DFT results

CuNbO3 (C2/m), +2.4% biaxial strain in the (001) plane / r²SCAN / volume per atom: 14.3 Å³/atom [lab value: unstrained CuNbO3 (C2/m): volume 13.54 Å³/atom (diffraction)]
BaLaHf$_2$O$_6$ (#123) / MACE-MPA-0 (machine-learned potential) / elastic stiffness c44: 59.79 GPa / Poisson's ratio ν$_H$ in the Hill approximation: 0.298 / aggregate compressional wave velocity V$_P$: 5.599 km/s / shear sound speed (polycrystalline): 3.005 km/s / θ$_D$^el: 410.1 K
CuIn$_2$AsSe$_2$ (#119) / r²SCAN (remark: doubtful) / lattice contribution to the c-axis thermal conductivity at 300 K: 5.931 W/(m·K)
RhPd (P-6m2), on the lattice of PtPd / LDA / N(E) within ~0.2 eV of E$_F$: 2.212 states/eV per atom / mean Fermi speed: 2.493 10⁵ m/s / maximum site-projected spin moment: 0.000 Bohr magnetons